{"formula": "Ti2TaN3", "sg": "Immm", "xc": "PBE", "formation energy per atom [eV atom⁻¹]": -1.46}
{"formula": "orthorhombic SnSe", "sg": "Pnma", "xc": "r2SCAN+rVV10", "E_exfol [meV/Å²]": 32.1}
{"formula": "spinel ZnCr2S4", "experiment": "volume = 17.78 Å³/atom (diffraction)", "xc": "r2SCAN+rVV10", "volume [Å³ per atom]": 17.7}
{"formula": "NbI3F2", "sg": "P21/m", "xc": "r2SCAN+D4", "magnetization M [μB/atom]": 0.00}
{"formula": "Y2MgNi3Sb3", "sg": "Imm2", "case": "no spin", "xc": "r2SCAN", "mass density [g/cm^3]": 6.72, "cohesive energy [eV atom⁻¹]": 4.27, "electronic DOS g(EF) [per eV per atom]": 0.35}
{"formula": "Ba2La2As3", "sg": "I213", "xc": "r2SCAN", "formation energy per atom [eV atom⁻¹]": -1.44}
{"formula": "Na2BF3(BF4)2", "sg": "P1", "xc": "r2SCAN", "calculated band gap volume deformation potential [eV]": -2.39, "pressure coefficient of the energy gap (dE_g/dp) [meV per GPa]": 152.7, "calculated hydrostatic deformation potential of the lowest direct gap (dE_g^dir/dlnV) [eV]": -2.19}
{"formula": "MnFeS2", "sg": "Pccm", "xc": "r2SCAN", "formation energy per atom [eV atom⁻¹]": -0.74}
{"formula": "Fe4Pt3Au", "sg": "P4/mmm", "xc": "PBE", "mass density [g/cm^3]": 14.63, "E_compound − E_competing phases [meV/atom]": 38, "cohesive energy [eV atom⁻¹]": 5.05, "electronic DOS g(EF) [per eV per atom]": 0.57}
{"formula": "BaMgO2", "sg": "P3121", "xc": "HSE06", "formation energy per atom [eV atom⁻¹]": -2.63}
{"formula": "RbLa2FeTe5", "sg": "I4/mcm", "xc": "PBE", "volume [Å³ per atom]": 34.0}
{"formula": "Mn7S2Cl10", "sg": "P-3m1", "xc": "r2SCAN+U+rVV10", "E_compound − E_competing phases [meV/atom]": 2}